Simulation summary

At the PBE level, chalcopyrite TlCuSe₂ shows a cell volume per atom of 27 Å3/atom. In the lab, it shows a volume of 24.81 Å³/atom (diffraction). According to r²SCAN+rVV10, rocksalt cobalt(II) oxide has a cell volume per atom of 9 Å3/atom. In experiments on it, the volume is 9.71 Å³/atom (diffraction). According to rVV10, orthorhombic cesium lead bromide (Pnma) (remark: it relaxed far from the starting structure) has a cell volume per atom of 40 Å3/atom. In the lab, it shows a volume of 39.83 Å³/atom (diffraction). At the PBE+D3 level, xenotime terbium phosphate shows a cell volume per atom of 12 Å3/atom. Experiment gives TbPO4 (I41/amd) a volume of 12.13 Å³/atom (diffraction). According to LDA, K₃Cu₃Th₂S₇ (Cmcm) has a cell volume per atom of 22 Å3/atom. In the lab, K3Cu3Th2S7 (Pbcn) shows a volume of 23.32 Å³/atom (273 K, diffraction). According to revPBE+D3, SrCu2O2 (I41/amd) has a cell volume per atom of 14 Å3/atom. At the revPBE level, brucite Mg(OH)2 (P-3m1) shows a cell volume per atom of 10 Å3/atom. When it is measured, the volume is 8.15 Å³/atom (diffraction). According to r²SCANh, CrB-type ZrPt has a cell volume per atom of 19 Å3/atom. Measurements on ZrPt (Pm-3m) find a volume of 18.13 Å³/atom (diffraction). According to HSEsol, thortveitite-type Mn2P2O7 (C2/m) has a cell volume per atom of 11 Å3/atom. Measurements on it find a volume of 11.45 Å³/atom (diffraction). According to HSE06, Li₂WO₃(TeO₃) (P2₁/c) has a cell volume per atom of 12 Å3/atom. Measurements on it find a volume of 12.21 Å³/atom (293 K, diffraction). At the HSEsol level, cubic iron germanide shows a cell volume per atom of 13 Å3/atom. In the lab, FeGe (P213) shows a volume of 12.89 Å³/atom (diffraction). According to PBE, full-Heusler Mn₂VGa has a cell volume per atom of 12 Å3/atom. As measured, it has a volume of 14.15 Å³/atom (diffraction). At the optB88-vdW level, Li2MoO3(TeO3) (P21/c) shows a cell volume per atom of 12 Å3/atom. As measured, it has a volume of 12.17 Å³/atom (293 K, diffraction). At the r²SCANh level, nickel monoboride (NiB) (Cmcm) shows a cell volume per atom of 8 Å3/atom. Measurements on it find a volume of 8.02 Å³/atom (diffraction). According to HSE06, cobalt(II,III) oxide (Co₃O₄) (Fd3̄m) has a cell volume per atom of 9 Å3/atom. Experimentally, Co3O4 (Fd-3m) has a volume of 9.43 Å³/atom (296 K, diffraction). According to BLYP, tetragonal Mo5Si3 (I4/mcm) has a cell volume per atom of 15 Å3/atom. Measurements on Mo5Si3 (I4/mcm) find a volume of 14.17 Å³/atom (diffraction).